First-principles data

rhombohedral NbKO₃ was studied in SevenNet-0+D3(BJ) (machine-learned potential), where its volume equals 13.3 Å³/atom. Experiment gives NbKO3 (P4mm) a volume of 12.98 Å³/atom (diffraction).
Within PBEsol, Ni₂GeSi in Pmc2₁ (-3% uniaxial strain along [100]) is found to have a volume of 12.4 Å³/atom.